PBEsol gives Zn$_2$Sc (P6/mmm, No. 191) a volume of 17 Å³ per atom.
GAM predicts that MgTi$_3$C (Pm$\bar{3}$m, No. 221) has a Poisson's ratio (Hill average) of 0.195, a longitudinal speed of sound in a polycrystal of 8.223 km/s, a transverse speed of sound in a polycrystal of 5.060 km/s and an elastic Debye temperature of 669.9 K.
BLYP gives InNiPdMg (F$\bar{4}$3m, No. 216) a formation energy of -0.4 eV per atom.
r²SCAN predicts that ordered Al$_{0.5}$Ga$_{0.5}$As$_{0.5}$Sb$_{0.5}$ (R3m, No. 160) (remark: without LO-TO splitting) has a highest zone-center phonon of 361 cm⁻¹.
LDA predicts that TaInSe$_4$ (P2/c, No. 13) has a density of states within about 0.4 eV of the Fermi level of 0.246 states/eV per atom.
PET-OMAD-S (machine-learned potential) predicts that WGe$_5$C$_6$ (C222, No. 21) (3 GPa) has a volume of 12 Å³ per atom.
rev-vdW-DF2 gives 1T-HfS$_2$ (-0.75% axial strain in the [11$\bar{2}$0] direction) an energy relative to the unstrained cell of 0.569 meV/atom and a uniaxial stress, positive in tension of -1.037 GPa.
B1WC gives stannite SnCdCu$_2$S$_4$ a calculated smallest direct gap of 1.105 eV. Experimentally, SnCdCu2S4 (I-42m) has a band gap of 1.29 eV (stannite, direct).
SevenNet-0 (machine-learned potential) gives In$_2$Au$_2$MgSr (P$\bar{3}$m1, No. 164) a lowest optical phonon at the zone centre (negative if imaginary) of 29.10 cm⁻¹.
HSE06 gives ordered NaVBr$_{2.5}$Cl$_{0.5}$ (Amm2, No. 38) (remark: not the ground state; doubtful: two programs disagree under PBEsol) a largest spin moment on one atom of 2.640 μB.
HSE06 predicts that PtTiSi (P6$_3$mc, No. 186) has an elastic constant C33 of 214.0 GPa, an elastic constant C44 of 83.06 GPa, a Poisson's ratio (Hill average) of 0.301, a longitudinal speed of sound in a polycrystal of 5.401 km/s, a transverse speed of sound in a polycrystal of 2.882 km/s and an elastic Debye temperature of 387.0 K.
r²SCAN gives Ta$_6$O (C2/m, No. 12) ((001) biaxial strain, ε = +1.2%) a lattice constant a of 4.936 Å, a lattice constant b of 9.758 Å, a lattice constant c of 4.811 Å, a density of 15.87 g/cm³, a mean distance to the nearest neighbour of 2.180 Å and a shortest distance from Ta to its first shell of neighbours of 2.057 Å.
PBEsol predicts that Zr$_4$GeC$_2$S (P$\bar{6}$m2, No. 187) has a volume of 16 Å³ per atom.
HSE06 predicts that KYSe2 (R-3m) has a calculated band gap of 2.8 eV.
r²SCAN predicts that AlGa$_4$BN$_6$ (R3, No. 146) (+1% axial strain in the [0001] direction) has a mean transverse strain of -0.184 %.
PET-OMat-S (machine-learned potential) predicts that Pd$_2$Fe$_2$ScZr$_3$ (I4mm, No. 107) (remark: doubtful: it relaxed to a cell whose proportions differ from the given one's by over 8%) has a bulk modulus of 123 GPa.
PBEsol predicts that Cr$_3$Ta$_4$ (P6/mmm, No. 191) (+2.4% axial strain in the [0001] direction) has a volume of 15 Å³ per atom.
PBEsol predicts that Sn$_2$Pb$_3$MgSe$_6$ (P3m1, No. 156) (shear strain of +1.8% between the [11$\bar{2}$0] and [1$\bar{1}$00] directions) has an energy relative to the unstrained cell of 0.771 meV/atom and a shear stress of 0.520 GPa.
PBEsol gives InScS$_2$ (P6$_3$/mmc, No. 194) ((0001) biaxial strain, ε = -1.5%) a volume of 21 Å³ per atom.
SevenNet-0 (machine-learned potential) gives cubic FeSrO$_3$ ((110) biaxial strain, ε = -3%) a lowest optical phonon at the zone centre (negative if imaginary) of 111.2 cm⁻¹.
HSE06 predicts that PbYGe (Pm, No. 6) has a calculated band gap of 0.0 eV.
MACE-MPA-0+D3(BJ) (machine-learned potential) gives SnCaRb$_2$O$_4$ (P2/m, No. 10) a formation energy of -2.1 eV per atom.
PBEsol gives RuIr4 (R-3m) a density of states within about 0.2 eV of the Fermi level of 0.893 states/eV per atom, a shear modulus (Hill average) of 244.4 GPa, a Young's modulus (Hill average) of 604.0 GPa, an elastic constant C11 of 738.6 GPa, an elastic constant C12 of 220.7 GPa and an elastic constant C13 of 188.2 GPa.
PET-MAD-S 1.6 (machine-learned potential) predicts that GaInO$_3$ (R3c, No. 161) has a volume of 11 Å³ per atom. Experimentally, GaInO3 (P63/mmc) has a volume of 11.42 Å³/atom (diffraction).
HISS+SOC gives Pt6InAl (P4/mmm) a calculated band gap of 0.0 eV.
DSH gives Mg$_2$SiO$_4$ (P$\bar{3}$m1, No. 164) a calculated smallest direct gap of 8.816 eV. Experiment gives Mg2SiO4 (forsterite, Pnma) a band gap of 8.8 eV (298 K, approximate value).
r2SCAN+rVV10 predicts that AlSiTe (R-3m) (remark: doubtful: two programs disagree under rev-vdW-DF2) has a lattice thermal conductivity along the c axis at 300 K of 2.030 W/(m K).
PBEsol gives SnCdCu$_2$S$_2$Se$_2$ (C2, No. 5) a shear modulus (Hill average) of 23.38 GPa, a Young's modulus (Hill average) of 62.97 GPa, a highest zone-centre vibration of the computed cell of 319.2 cm⁻¹, a Poisson's ratio (Hill average) of 0.347, a longitudinal speed of sound in a polycrystal of 4.292 km/s and a transverse speed of sound in a polycrystal of 2.080 km/s.
r²SCAN gives Hf2TiRu3Fe3Si3 (Imm2) a density of 10.06 g/cm³, a mean distance to the nearest neighbour of 2.541 Å, a lattice constant a of 4.208 Å, a lattice constant b of 12.63 Å, a lattice constant c of 5.961 Å and a mean distance from the Si site to its first shell of neighbours of 2.713 Å.
SCAN predicts that MoSe$_2$ (Pnnm, No. 58) has a calculated band gap of 0.0 eV. When MoSe2 (P63/mmc) is measured, the band gap is 1.1 eV (n-type).
HSE06 gives ordered Ga$_{0.75}$Al$_{0.25}$P$_{0.25}$As$_{0.75}$ (Amm2, No. 38) ((001) biaxial strain, ε = +1.5%) a volume of 23 Å³ per atom.
PBEsol predicts that PdPt$_3$Si$_2$ (C222, No. 21) has a longitudinal speed of sound in a polycrystal of 4.743 km/s, a transverse speed of sound in a polycrystal of 2.201 km/s and an elastic Debye temperature of 297.9 K.